Calculated properties

1. rock-salt PbTe in Fm-3m, (001) surface, 16.1 Å film: vdW-DF-cx calculated direct gap Eg,dir 0.781 eV; vs experiment: bulk PbTe (rocksalt, Fm-3m): smallest direct gap = 0.32 eV (300 K, direct)
2. GaAl2As3 in P3m1, (11-20) surface, 6.0 Å film: optB88-vdW calculated direct gap Eg,dir 0.546 eV
3. tetrarooseveltite (AsBiO4), (001) surface plane, 8.7 Å slab: PBE+D3 calculated direct gap Eg,dir 2.737 eV
4. rock-salt SeSn, (110) surface plane, 8.4 Å slab: HSE06 hybrid DFT calculated direct gap Eg,dir 1.150 eV; vs experiment: bulk SeSn (orthorhombic (GeS-type, Pnma)): smallest direct gap = 1.07 eV (single crystal, 20 K, photoreflectance)